Calculated properties

According to SevenNet-0 (machine-learned potential), NbSi$_7$C$_8$ [P3m1] has an atomic volume of 10.9 Å3/atom. At the rev-vdW-DF2 level, monoclinic Pb4SSeTe2 [C2/m, #12] shows an atomic volume of 32.4 Å3/atom. According to r2SCAN+D3(BJ), Zn4S3Te [P3m1] (remark: without LO-TO splitting) has a highest optical phonon frequency at Γ of 346 cm-1. According to PBEsol, GeSi$_2$O$_6$ [C222] (remark: doubtful) has a shortest Ge–neighbor distance in the first coordination shell of 1.749 Å and a d$_{max}$ from Ge to its first coordination shell of 1.749 Å. At the PBEsol level, Bi$_2$RuAlO$_6$ [P4/mmm] shows a heat of formation of -1.42 eV per atom. According to PBEsol+U, Na$_3$CuI$_4$ [R$\bar{3}$m] has an atomic volume of 29.7 Å3/atom. According to SCAN, TlGaBi$_2$ [P4/mmm] (remark: doubtful) has an avg. Fermi velocity v$_F$ of 6.646 10⁵ m/s. At the revTPSS level, MnP-type NiSi [Pnma] (remark: doubtful: it includes the strain energy of another functional's geometry) shows a heat of formation of -0.58 eV per atom. Experimentally, NiSi (Pnma) has a formation enthalpy of -86.3 kJ/mol, or -0.447 eV/atom. According to LDA, BP [P6$_3$mc] (at 10 GPa) has a calculated band gap E$_g$ of 0.56 eV. Experimentally, BP (adamantine, F-43m) at ambient pressure has a band gap of 2.0 eV (300 K). At the PBE level, HfTa$_3$NbC$_5$ [Imm2] (+1.5% biaxial strain in the (001) plane, other dimensions held) shows a calculated band gap E$_g$ of 0.00 eV. According to PBE+U, Li$_4$Mn$_3$O$_8$ [R$\bar{3}$m] has a total magnetic moment per atom of 0.60 Bohr magnetons per atom. At the r2SCAN level, GaAl$_4$As$_5$ [Cm] (-2% uniaxial strain along [001]) shows a calculated E$_g$ (direct) of 2.127 eV. According to GFN1-xTB (tight binding), AlGaP$_2$ [P$\bar{4}$m2] (-1.5% uniaxial strain along [110]) (remark: without LO-TO splitting) has a highest optical phonon frequency at Γ of 372 cm-1. At the SCAN level, VNbCN [P3m1] (-1.5% biaxial strain in the (0001) plane) shows a near-Fermi-level density of states (DOS, window half-width ≈ 0.2 eV) of 0.462 states/eV per atom, an avg. Fermi velocity v$_F$ of 3.689 10⁵ m/s, a strain energy E$_s$ of 10.06 meV per atom and an average in-plane stress (σ$_{xx}$ + σ$_{yy}$)/2 (tensile > 0) of -11.02 GPa. According to PBEsol, FePtNi6 [P4/mmm] (+1% uniaxial strain along [100]) has a total magnetic moment per atom of 0.83 Bohr magnetons per atom. According to PBEsol, Rb$_2$NiTe$_2$ [Immm] (+2% uniaxial strain along [010]) has a calculated E$_g$ (direct) of 0.574 eV. According to PBE, CrNbS$_4$ [P$\bar{6}$m2] (+2.4% biaxial strain in the (0001) plane, other dimensions held) (remark: doubtful) has a near-Fermi-level density of states (DOS, window half-width ≈ 0.2 eV) of 0.602 states/eV per atom. According to PBE+D3(BJ), CdI2-type HfS$_2$ (+1.12% shear strain between [1-100] and [11-20]) has a strain energy E$_s$ of 0.504 meV per atom and a shear stress τ of 0.671 GPa. At the PBE level, Ru$_2$Si [P6$_3$/mmc] shows a near-Fermi-level density of states (DOS, window half-width ≈ 0.2 eV) of 1.315 states/eV per atom. According to GFN1-xTB (tight binding), AlB7N6P2 [Pm] has a near-Fermi-level density of states (DOS, window half-width ≈ 0.4 eV) of 0.164 states/eV per atom. According to r2SCAN, GaAl$_2$N$_3$ [P6$_3$mc] has a calculated E$_g$ (direct) of 3.898 eV. In experiments on GaAl2N3 (alloy, P63mc), the band gap is 4.87 eV (film, optical transmittance and reflectance). At the SevenNet-0 (machine-learned potential) level, WRe$_2$ [Fmmm] (remark: without LO-TO splitting) shows a highest optical phonon frequency at Γ of 171 cm-1. According to rigid-ion Morse (force field), SnGe$_3$O$_8$ [C2/m] (+0.5% uniaxial strain along [001]) has a strain energy E$_s$ of 0.221 meV per atom and a σ (uniaxial, tension positive) of 1.451 GPa. At the WC level, SiGeC$_{14}$ [Imm2] (+1.5% biaxial strain in the (100) plane, other dimensions held) shows a calculated band gap E$_g$ of 1.22 eV. According to SevenNet-l3i5 (machine-learned potential), Cu$_2$InGaO$_4$ [P$\bar{3}$m1] has a bulk modulus K of 140 GPa. At the PBEsol level, matlockite-type BaFBr [P4/nmm] (-1.2% uniaxial strain along [110]) shows an atomic volume of 24.3 Å3/atom. In the lab, unstrained BaFBr (P4/nmm) shows a volume of 25.20 Å³/atom (diffraction). According to LDA, Sn$_4$Ge$_3$ [C2/m] has an atomic volume of 24.1 Å3/atom. At the PET-OMat-S (machine-learned potential) level, Li2PbZrSe4 [Pmm2] shows an atomic volume of 24.5 Å3/atom. According to PET-OMat-S (machine-learned potential), RuCoIrSi$_6$ [P3m1] (remark: without LO-TO splitting) has a highest optical phonon frequency at Γ of 350 cm-1. According to PET-OMAD-S (machine-learned potential), Mo$_2$IrCu [Pmm2] (at 4 GPa) has an atomic volume of 13.8 Å3/atom. At the LDA level, MgSiN2 [R3m] (-1.5% biaxial strain in the (0001) plane) shows a strain energy E$_s$ of 6.546 meV per atom and an average in-plane stress (σ$_{xx}$ + σ$_{yy}$)/2 (tensile > 0) of -6.658 GPa. According to PBE, Y3Ti3Al2C2 [P4mm] has a heat of formation of -0.36 eV per atom.